Calculated properties

- Au<sub>2</sub>SiP<sub>2</sub> (Cmcm, orthorhombic), at 4.5 gigapascals: r2SCAN+SOC density of states within about 0.2 eV of the Fermi level 0.311 states/eV per atom
- Sn<sub>2</sub>TiS<sub>3</sub>Se<sub>3</sub>, ultrathin sheet, -1% uniaxial strain along the shortest lattice vector: SCAN (remark: doubtful) ionization potential 6.34 eV
- W3MoO12 (P4/mmm): r2SCAN (remark: doubtful) hole mass (harmonic mean over directions) 1.710 m_e
- Li2HfMoO6 (R3), -1% uniaxial strain along [0001]: PBEsol lattice constant a 5.163 Å, lattice constant c 13.63 Å, density 6.087 g/cm³, mean distance to the nearest neighbour 1.940 Å, shortest distance from O to its first shell of neighbours 1.843 Å, longest distance from O to its first shell of neighbours 2.172 Å
- Ta2Nb4AsP5 (Imm2), +3% uniaxial strain along [001]: PET-MAD-S 1.6+D3(BJ) (machine-learned potential) volume 16.1 Å³ per atom
- NaSi<sub>2</sub> (P4<sub>1</sub>32, cubic): PBEsol lowest optical phonon at the zone centre (negative if imaginary) 63.58 cm⁻¹
- zinc hexafluorostannate (ZnSnF<sub>6</sub>) (Pm, monoclinic): PBE+D3(BJ) mean electron mass 0.47 electron masses
- NbTiSi<sub>4</sub> (Amm2, orthorhombic), ε_[001] = +1.5%, uniaxial: PET-OMat-S (machine-learned potential) volume 14.9 Å³ per atom
- wolframite-type ScTaO4 (P2/c), -4.5% biaxial strain in the (001) plane, other dimensions held: PET-MAD-S 1.6+D3(BJ) (machine-learned potential) (remark: without LO-TO splitting) top optical phonon 894 cm⁻¹
- Sc<sub>3</sub>BTl (Pm-3m, cubic): PBE (remark: doubtful: differences from other cells or methods may come from unequal k-meshes, smearings or other settings) longitudinal speed of sound in a polycrystal 5.143 km/s, transverse speed of sound in a polycrystal 3.103 km/s, elastic Debye temperature 372.3 K
- tetragonal LaC2 (I4/mmm): PBEsol lowest optical phonon at the zone centre (negative if imaginary) 290.5 cm⁻¹
- CoRhRuTa (Pmmm, orthorhombic): PET-OMat-S (machine-learned potential) lowest optical phonon at the zone centre (negative if imaginary) 128.1 cm⁻¹
- AlBiSe<sub>3</sub> (R3c, rhombohedral): MACE-MPA-0 (machine-learned potential) lowest optical phonon at the zone centre (negative if imaginary) 39.59 cm⁻¹
- Zn<sub>5</sub>MgO<sub>6</sub> (Cm, monoclinic): MACE-MPA-0 (machine-learned potential) volume 12.4 Å³ per atom
- Ga<sub>2</sub>CuInO<sub>4</sub> (P-6m2, hexagonal): LDA volume 11.4 Å³ per atom
- ScSbSe2Te (R3m): PBE+D3(BJ) (remark: doubtful) mean electronic relative permittivity 16.56, long-wavelength refractive index (mean over directions) 4.069
- orthorhombic rhodium silicide: PET-OMat-S (machine-learned potential) volume 14.0 Å³ per atom [observed: RhSi (P21/c): volume 13.04 Å³/atom (diffraction)]
- VMo (Cmmm, orthorhombic): PBE volume 14.6 Å³ per atom
- K4NaCl5 (R-3m), +2.4% biaxial strain in the (0001) plane: PBEsol computed smallest direct gap 4.660 eV
- Zr<sub>3</sub>O (R32, rhombohedral), ε_[11-20] = -1%, uniaxial: LDA lattice constant a 5.549 Å, lattice constant c 30.74 Å, density 7.094 g/cm³, mean distance to the nearest neighbour 2.223 Å, shortest distance from Zr to its first shell of neighbours 2.216 Å, longest distance from Zr to its first shell of neighbours 2.238 Å
- zinc-blende MgSe (F-43m): PBEsol shear modulus (Hill average) 15.07 GPa, Young's modulus (Hill average) 40.93 GPa, elastic constant C11 59.12 GPa, elastic constant C12 42.46 GPa, elastic constant C44 22.40 GPa
- NiCo<sub>3</sub>Si<sub>8</sub> (Pm-3m, cubic), ε_[110] = +1%, uniaxial: PET-OMat-S (machine-learned potential) volume 12.9 Å³ per atom
- Ni<sub>6</sub>TaHf (P-6m2, hexagonal), +2% (11-20) biaxial strain: PBEsol density of states within about 0.2 eV of the Fermi level 0.467 states/eV per atom, energy relative to the unstrained cell 11.69 meV/atom, mean in-plane stress, positive in tension 7.788 GPa
- K2InGaCl6 (Fm-3m), on the lattice of K2AuGaCl6: LDA (remark: doubtful) density of states within about 0.2 eV of the Fermi level 0.051 states/eV per atom